First-principles data

| compound | space group | system | method | remark | net magnetization [Bohr magnetons per atom] | observed |
|---|---|---|---|---|---|---|
| MoCuAl2 | P4/mmm | - | OFR2 | - | 0.1 | - |
| Ca3Ni2O5 | Immm | - | DFT (PBEsol) | - | 0.1 | - |
| LiMn2GaO4 | I-42m, #121 | - | TASK | not the ground state | 1.2 | - |
| ZrTiVS6 | Cm | - | HSE06+D3(BJ) | - | 0.1 | - |
| Sc3CoIn2 | P4/mmm, #123 | +2.4% (110) biaxial strain, out-of-plane dimension fixed | DFT (PBEsol) | - | 0.1 | - |
| RbMnSe2 | I-4m2, #119 | - | rev-vdW-DF2+SOC | - | 1.0 | - |
| Mg4Mn4Si3Ge | I4mm, #107 | - | HSE06 hybrid DFT | not the ground state | 1.4 | - |
| FeNi3 | I4/mmm, #139 | at the lattice parameters of FePd3 | OFR2 | - | 1.3 | unstrained FeNi3 (Pm-3m): saturation moment per atom = 1.183 μB (magnetic induction) |
| L12 Pt3Ni | Pm-3m, #221 | sheared by +4.5% between the [110] and [001] axes | r2SCAN+SOC | doubtful | 0.4 | - |
| Eu2CuZn | R3m, #160 | - | DFT-LDA | - | 3.6 | - |
| RhAuAg4 | Pmmm, #47 | - | r2SCAN meta-GGA | - | 0.1 | - |
| nickel orthosilicate | Fd-3m, #227 | (110) biaxial strain, ε = +0.8% | optB88-vdW | - | 0.6 | - |